First-principles data

Q: What does r2SCAN give for Sc₃B₄S [No. 166]?
A: The atomic volume is 11.8 Å³/atom.

Task: estimate the r2SCAN result for Ag6SF2 [P-31c] (no spin).
Answer: atomic volume 16.8 Å³/atom

Q: What does HSE06 give for Cu₄ZrSe₄ [No. 215]?
A: The atomic volume is 21.4 Å³/atom.

Q: What does HSE06 give for ordered In₀.₅Ga₀.₅P [No. 31]?
A: The atomic volume is 22.9 Å³/atom.

Task: estimate the r2SCAN result for Ni2RhIr2 [C2/m].
Answer: atomic volume 12.7 Å³/atom

Task: estimate the r2SCAN result for Bi2CdSe4 [Fd-3m].
Answer: atomic volume 30.5 Å³/atom

Task: estimate the PBEsol result for Cs₂Rb₂Se [No. 111].
Answer: atomic volume 62.6 Å³/atom

Q: What does r2SCAN give for Cu2ZnGeTe4 [I-42m]?
A: The atomic volume is 27.2 Å³/atom.

Q: What does optB86b-vdW give for CaPb₂ [No. 164]?
A: The atomic volume is 31.7 Å³/atom.

Q: What does r2SCAN give for AlB2-type hafnium diboride [No. 191]?
A: The atomic volume is 9.9 Å³/atom.
In the lab, it shows a volume of 9.90 Å³/atom (diffraction).

Task: estimate the r2SCAN+rVV10 result for Rb11Ag3O5 [R3m].
Answer: atomic volume 26.0 Å³/atom

Task: estimate the r2SCAN result for Gd2Fe3Ni7 [C2/m].
Answer: atomic volume 14.0 Å³/atom

Q: What does r2SCAN give for Ca2CuZn2P3 [P63/mmc]?
A: The atomic volume is 18.7 Å³/atom.
Experiment gives it a volume of 19.04 Å³/atom (diffraction).

Task: estimate the HSE06 result for Rb₄KTlCd₂Ga₂Se₈ [No. 7].
Answer: atomic volume 33.0 Å³/atom

Q: What does r2SCAN give for ordered Sr₀.₅Ca₀.₅Te [No. 166]?
A: The atomic volume is 35.0 Å³/atom.

Q: What does r2SCAN give for In₃Se₂S₂ [No. 12]?
A: The atomic volume is 24.0 Å³/atom.